{"formula": "PoOI2", "sg": "P2_1/m, monoclinic", "xc": "r2SCAN+rVV10", "average volume per atom [Å^3/atom]": 31.8}
{"formula": "tetragonal cesium pertechnetate", "xc": "DFT-PBEsol", "average volume per atom [Å^3/atom]": 21.0}
{"formula": "ZrNiAl-type TbPdAl", "xc": "DFT-r2SCAN", "average volume per atom [Å^3/atom]": 19.8}
{"formula": "B2 thallium(I) bromide", "experiment": "volume 31.52 Å³/atom (diffraction)", "xc": "r2SCAN+rVV10", "average volume per atom [Å^3/atom]": 30.7}
{"formula": "ZrP2S7", "sg": "Fddd, orthorhombic", "xc": "r2SCAN+rVV10", "average volume per atom [Å^3/atom]": 23.9}
{"formula": "Ba8Ge8H3", "sg": "Cmm2", "xc": "r2SCAN+rVV10", "average volume per atom [Å^3/atom]": 27.8}
{"formula": "Zr3Cu5Al3", "sg": "P3m1, trigonal", "xc": "DFT-r2SCAN", "average volume per atom [Å^3/atom]": 15.8}
{"formula": "Th2Sb", "sg": "I4/mmm, tetragonal", "xc": "DFT-PBE", "average volume per atom [Å^3/atom]": 30.7}
{"formula": "VNi2Pd4Pt3", "sg": "Pm, monoclinic", "xc": "DFT-r2SCAN", "average volume per atom [Å^3/atom]": 14.1}
{"formula": "Na3TbCl6", "sg": "P-3c1, trigonal", "xc": "r2SCAN+rVV10", "average volume per atom [Å^3/atom]": 25.3}
{"formula": "HoNi2P2", "sg": "I4/mmm", "experiment": "volume 13.83 Å³/atom (diffraction)", "xc": "DFT-r2SCAN", "average volume per atom [Å^3/atom]": 13.8}
{"formula": "Sc2Rh3Ir", "sg": "P6_3/mmc, hexagonal", "xc": "DFT-r2SCAN", "average volume per atom [Å^3/atom]": 16.2}
{"formula": "LuSbTe", "sg": "P4/nmm, tetragonal", "xc": "r2SCAN+rVV10", "average volume per atom [Å^3/atom]": 26.7}
{"formula": "Pd6P", "sg": "P4/mmm, tetragonal", "experiment": "Pd6P (P21/c): volume 14.72 Å³/atom (diffraction)", "xc": "DFT-r2SCAN", "average volume per atom [Å^3/atom]": 15.0}
{"formula": "SrCu2SiSe4", "sg": "Ama2, orthorhombic", "xc": "r2SCAN+rVV10", "average volume per atom [Å^3/atom]": 22.9}
{"formula": "Pd2Pt3Ga", "sg": "P6_3/mcm, hexagonal", "xc": "DFT-PBEsol", "average volume per atom [Å^3/atom]": 14.7}
{"formula": "L12 YPd3", "experiment": "volume 16.89 Å³/atom (diffraction)", "xc": "DFT-r2SCAN", "average volume per atom [Å^3/atom]": 17.2}
{"formula": "gamma-gallium", "sg": "Cmcm, orthorhombic", "experiment": "volume 18.63 Å³/atom (220 K, diffraction)", "xc": "DFT-r2SCAN", "average volume per atom [Å^3/atom]": 18.2}
{"formula": "Mg2HfTa6O11", "sg": "P-3m1, trigonal", "xc": "DFT-r2SCAN", "average volume per atom [Å^3/atom]": 12.1}
{"formula": "antifluorite beryllium carbide", "experiment": "volume 6.77 Å³/atom (diffraction)", "xc": "r2SCAN+rVV10", "average volume per atom [Å^3/atom]": 6.7}
{"formula": "LaPt2Sn", "sg": "P6_3/mmc, hexagonal", "xc": "DFT-r2SCAN", "average volume per atom [Å^3/atom]": 22.2}
{"formula": "LiAgO2", "sg": "I4_122, tetragonal", "xc": "r2SCAN+rVV10", "average volume per atom [Å^3/atom]": 11.4}
{"formula": "KBa2Br5", "sg": "P2_1/c, monoclinic", "xc": "DFT-r2SCAN", "average volume per atom [Å^3/atom]": 36.2}
{"formula": "CdIr2Se4", "sg": "Fd-3m, cubic", "xc": "DFT-r2SCAN", "average volume per atom [Å^3/atom]": 22.0}